DFT results

## hcp Hf (P63/mmc)
PET-OMAD-S (machine-learned potential) results
V/N: 21.7 Å³/atom
expt.: volume 22.35 Å³/atom (diffraction)

## cubic perovskite lead(II) titanate, at 12 GPa
PBEsol results
calculated lowest direct bandgap: 1.486 eV

## Si1 Sn1 (R-3m, No. 166)
r2SCAN results
remark: without LO-TO splitting
highest-frequency Γ mode without LO–TO splitting: 451 cm⁻¹

## gallium monotelluride, 2D sheet, in-plane strain: +0.8%, biaxial
HSE06 results
calculated bandgap energy: 2.05 eV

## Ag1 Co2 (P-3m1, No. 164)
PET-OMat-S (machine-learned potential) results
lowest optical-branch frequency at the BZ center (negative for an imaginary mode): 71.33 cm⁻¹

## In5 N8 Y3 (Cmm2, No. 35), biaxial ε_∥ = -1.2%, (001) plane
LDA results
CBM effective mass: 0.19 m0

## Ge1 In3 Sb1 Se7 (P3m1, No. 156)
rev-vdW-DF2 results
V/N: 25.4 Å³/atom

## Cd1 Cl4 Hg1 (C2/m, No. 12)
r2SCAN+D3(BJ) results
calculated bandgap energy: 2.84 eV